{"formula": "GST-124 (GeSb₂Te₄)", "case": "two-dimensional structure", "xc": "HSEsol", "calculated band gap [eV]": 0.52}
{"formula": "trigonal IrPd", "sg": "P3̄m1", "case": "m/n superlattice, m = 4, n = 4", "xc": "MS2", "calculated band gap [eV]": 0.00}
{"formula": "zinc aluminum sulfide (ZnAl₂S₄)", "case": "two-dimensional structure, bilayer, one layer rotated by 180°, S directly above S", "xc": "DFT-LDA", "calculated band gap [eV]": 0.00}
{"formula": "monoclinic Cu₃Ir₂Ni₃", "sg": "P2/c", "case": "m/n superlattice, m = 2, n = 2", "xc": "r²SCAN+rVV10", "calculated band gap [eV]": 0.00}
{"formula": "SiSe2", "sg": "Ibam", "xc": "HSE06@PBE", "calculated band gap [eV]": 2.34, "measured": "SiSe2 (phase not stated): band gap = 2.4 eV"}
{"formula": "A-type lutetium sesquioxide", "sg": "P3̄m1", "xc": "HSE06@PBE", "calculated band gap [eV]": 5.77, "measured": "Lu2O3 (cubic, Ia-3): band gap = 5.8 eV"}
{"formula": "CaZrIr4", "sg": "F-43m", "case": "1 + 1 superlattice", "xc": "DFT (PBEsol)", "calculated band gap [eV]": 0.00}
{"formula": "trigonal ordered WS₁.₅Se₀.₅", "sg": "P3m1", "xc": "GW (G0W0 from PBE)", "remark": "doubtful", "calculated band gap [eV]": 1.28}
{"formula": "InGaSeTe", "case": "sheet, two layers, turned 180°, Se over Te", "xc": "PBE+D3(BJ)", "remark": "doubtful: the gap is so narrow that the bands may be crossed or inverted", "calculated band gap [eV]": 0.13}
{"formula": "monoclinic yttrium orthoniobate (YNbO₄)", "sg": "P2/c", "xc": "SCAN", "calculated band gap [eV]": 3.84, "measured": "YNbO4 (monoclinic fergusonite, C2/c): band gap = 4.56 eV (powder, 300 K, diffuse reflectance)"}
{"formula": "monoclinic Ca₂CsRbTe₆Y₂", "sg": "C2/m", "case": "m/n superlattice, m = 2, n = 2", "xc": "r²SCANh", "calculated band gap [eV]": 2.28}
{"formula": "Cd4Zn2Se3S3", "sg": "Pc", "case": "2 + 2 superlattice", "xc": "DFT (PBEsol)", "calculated band gap [eV]": 0.77}
{"formula": "Sb₂Se₂Te", "case": "two-dimensional structure, two monolayers in the same orientation, selenium above tellurium", "xc": "hybrid DFT (HSE06)", "calculated band gap [eV]": 0.55}
{"formula": "WSSe", "case": "sheet", "xc": "GLLB-SC", "calculated band gap [eV]": 2.45}
{"formula": "orthorhombic AuSb₂Sn₂", "sg": "Aea2", "case": "m/n superlattice, m = 1, n = 1", "xc": "r²SCAN+rVV10", "calculated band gap [eV]": 0.00}
{"formula": "CuAu-ordered GaAs₀.₅P₀.₅", "sg": "P4̄m2", "case": "m/n superlattice, m = 1, n = 1", "xc": "HSE06@PBE", "calculated band gap [eV]": 1.88, "measured": "GaAs0.5P0.5 (alloy, F-43m): band gap = 2.0 eV (300 K)"}